Calculated properties

| Formula | Symmetry | Case | observed | Method | Remark | Result |
|---|---|---|---|---|---|---|
| Sc$_2$Ge$_2$O$_5$ | No. 164 | - | - | HSEsol | - | calculated lowest direct bandgap 1.752 eV |
| HfSSe | No. 156 | - | - | HSE | - | calculated energy gap 1.42 eV |
| PbSnO$_2$Se | No. 107 | under 3 GPa pressure | - | GGA-PBEsol | - | DOS within ~0.2 eV of E$_F$ 0.367 states/eV per atom |
| Sc$_2$Si$_2$O$_7$ | No. 11 | - | Sc2Si2O7 (C2/m): volume = 11.47 Å³/atom (diffraction) | GGA-PBEsol | - | mean atomic volume 11.1 Å^3/atom |
| Ge$_4$SSe$_2$Te | No. 6 | - | - | rev-vdW-DF2 | doubtful | electron effective mass 0.25 mₑ |
| BaMo$_6$S$_8$ | No. 148 | -0.5% isotropic strain within the (0001) plane | unstrained BaMo6S8 (R-3): volume = 19.54 Å³/atom (177 K, diffraction) | GGA-PBEsol | - | mean atomic volume 18.7 Å^3/atom |
| Ta$_2$TiVO$_8$ | No. 44 | - | - | GGA-PBE | - | DOS within ~0.4 eV of E$_F$ 0.396 states/eV per atom; spin polarisation of the electronic states near the Fermi level 75.08 %; largest atomic spin magnetic moment 2.033 μ_B |
| NiFe | No. 99 | Cmm2 starting geometry | - | EAM (force field) | - | total energy with respect to the P4mm structure 0.00 meV atom⁻¹ |